First-principles data

formula & symmetry & system & theory & remark & result & experiment \\
\hline
trigonal Ge3Sn8C & P3m1, no. 156 & +1.5% biaxial strain in the (0001) plane & GFN1-xTB (tight binding) & doubtful: it relaxed to a cell whose proportions differ from the given one's by over 8% & volume 27.5 Å³/atom & - \\
rhombohedral BeZn6S7 & R3m, no. 160 & - & PET-OMat-S (machine-learned potential) & - & formation energy -0.83 eV/atom & - \\
tetragonal Au5Cu3 & I4mm, no. 107 & - & PET-MAD-S 1.6 (machine-learned potential) & - & bulk modulus 129 GPa & - \\
C7H7ClO4 & P-1 & +4.5% biaxial strain in the (010) plane & r2SCAN+D3(BJ) & doubtful & hole mass (harmonic mean over directions) 5.462 m_e & - \\
rutile RuO2 & - & -0.5% biaxial strain in the (110) plane & GFN1-xTB (tight binding) & - & energy relative to the unstrained cell 0.562 meV/atom; mean in-plane stress, positive in tension -1.725 GPa & - \\
orthorhombic SrCaTiO4 & Cmcm, no. 63 & - & DFT-HSE06 & doubtful & mean electron effective mass 0.61 m_e & - \\
tetragonal YSc2As3 & I4/mmm, no. 139 & - & DFT-PBEsol & - & formation energy -1.44 eV/atom & - \\
tetragonal HfPd2In & P4/mmm, no. 123 & - & DFT-r2SCAN & - & bulk modulus 153 GPa & - \\
tetragonal InAlP2 & P-4m2, no. 115 & at 2 GPa & PBE0@PBE & - & calculated band gap 2.86 eV & In0.5Al0.5P (zincblende random alloy, F-43m): smallest direct gap = 2.6 eV (film, low-temperature optical absorption) \\
orthorhombic In4AlP4Sb & Imm2, no. 44 & +3% biaxial strain in the (001) plane & BLYP & - & energy relative to the unstrained cell 11.48 meV/atom; mean in-plane stress, positive in tension 2.146 GPa & - \\
TbPtP & F-43m & - & BEEF-vdW & - & volume 21.6 Å³/atom & - \\
alpha-CF4 & C2/c & - & HSE06+D3 & - & calculated band gap 11.81 eV & - \\
rhombohedral CrTi2NbN4 & R3m, no. 160 & on the lattice of CrV2NbN4 & PBEsol+DMFT & - & largest lasting moment of a d shell in the paramagnet 2.254 μB; largest instantaneous moment of a d shell 2.656 μB & - \\
rhombohedral Pb3CdS2Se2 & R3m, no. 160 & -2.25% biaxial strain in the (11-20) plane & vdW-DF-cx & - & hole mass (harmonic mean over directions) 0.243 m_e; energy relative to the unstrained cell 7.845 meV/atom; mean in-plane stress, positive in tension -2.198 GPa & - \\
tetragonal NiAgGa4 & P4/mmm, no. 123 & -1% uniaxial strain along [001] & DFT-PBEsol & doubtful & energy relative to the unstrained cell 0.236 meV/atom & - \\
orthorhombic Cu2SnS2Se & Cmc21, no. 36 & - & DFT-HSE06 & - & calculated smallest direct gap 0.578 eV; hole mass (harmonic mean over directions) 0.260 m_e & - \\
tetragonal MgPt5Sn & P4/mmm, no. 123 & - & TASK & - & density of states within about 0.2 eV of the Fermi level 0.593 states/eV per atom & - \\
rhombohedral Be2Hg3Se2Te3 & R3m, no. 160 & - & PET-OMat-S (machine-learned potential) & - & bulk modulus 41 GPa & - \\
Pb3AsO4F3 & P1 & - & vdW-DF-C09 & doubtful: it includes the strain energy of another functional's geometry & formation energy -1.73 eV/atom & - \\
Y2Sc2BiSe3 & Cmmm & - & BEEF-vdW & - & density of states within about 0.2 eV of the Fermi level 0.525 states/eV per atom & - \\
orthorhombic Ag2CuInS4 & Ama2, no. 40 & - & vdW-DF-cx & doubtful: it includes the strain energy of another functional's geometry & energy relative to the I-4 order 9.992 meV/atom & - \\
orthorhombic Sc2AsSe & Pmmn, no. 59 & - & vdW-DF3-opt1 & - & density of states within about 0.2 eV of the Fermi level 0.405 states/eV per atom & - \\
orthorhombic VOBr2 & Immm, no. 71 & no spin & r2SCAN+D3(BJ) & - & lattice constant a 3.587 Å; lattice constant b 3.430 Å; lattice constant c 13.08 Å; density 4.679 g/cm³; mean distance to the nearest neighbour 2.154 Å & - \\
trigonal In2ZrCl6 & P-31m, no. 162 & at 3 GPa & r2SCAN+rVV10 & - & volume 27.1 Å³/atom & - \\